Simulation summary

Formula	Symmetry	Theory	Volume [Å³/atom]	lab value
double perovskite La2CoFeO6	P2_1/c, monoclinic	r2SCAN	11.8	-
YbLu2Te4	C2/m, monoclinic	r²SCAN+rVV10	32.3	-
TlTaF6	R-3m	HSE06	18.6	-
LiFeAs	P-62m, hexagonal	PBE	14.6	LiFeAs (P4/nmm): volume 14.94 Å³/atom (100 K, diffraction)
Sc2B3C7	Pm, monoclinic	PBE	9.3	-
HfTaN2	P63/mmc	r2SCAN	11.1	-
Be2B2O5	Imm2, orthorhombic	r2SCAN	7.1	-
CsKYTaO5	P4/nmm, tetragonal	r2SCAN	16.8	-
Eu3SbN	Pm-3m, cubic	r2SCAN	25.2	-
Cu2Mg3Ni2O8	P-1, triclinic	r2SCAN	9.7	-
LiGaGeSe4	I-4, tetragonal	r²SCAN+rVV10	24.8	-
LiP	Pna21	r2SCAN	18.9	LiP (P21/c): volume 15.58 Å³/atom (diffraction)
LiNi4O5	C2/m, monoclinic	r²SCAN+U	8.9	-
Cl8O7	P1, triclinic	r²SCAN+D4	20.2	-
BaCuO2	Cmcm, orthorhombic	PBE+D3	16.1	-
pyrochlore Hg2Ni2OF6	-	r²SCAN+U	12.7	volume 12.51 Å³/atom (diffraction)